First-principles data

[PBE] Ni₃Co₄Mn in P4̄m2, tetragonal, uniaxially strained by +2% along [001]: density of states within about 0.2 eV of the Fermi energy = 0.941 states/eV per atom, spin polarization P close to the Fermi level = -37.98 %, maximum site-projected spin moment = 3.032 μ_B
[r2SCAN+rVV10] CrSi2 in P6422: Voigt–Reuss–Hill shear modulus = 178.8 GPa, isotropic Young's modulus in the Voigt–Reuss–Hill (VRH) scheme = 423.2 GPa, elastic stiffness c11 = 461.5 GPa, elastic stiffness c12 = 75.98 GPa, elastic stiffness c13 = 116.2 GPa; vs experimental value: shear modulus = 153.3 GPa (single crystal), Young's modulus = 354.6 GPa (single crystal), C11 = 372.2 GPa (single crystal), C12 = 45.3 GPa (single crystal), C13 = 82.6 GPa (single crystal)